DFT results

With DFT (PBE), we obtain for YKS2 (R-3m) a lattice constant a of 4.046 Å, a lattice constant c of 22.05 Å, a density of 3.063 g/cm³, a mean distance to the nearest neighbour of 2.876 Å, a shortest distance from K to its first shell of neighbours of 3.203 Å and a longest distance from K to its first shell of neighbours of 3.203 Å. When it is measured, a = 4.022, c = 21.884 Å (293 K, diffraction).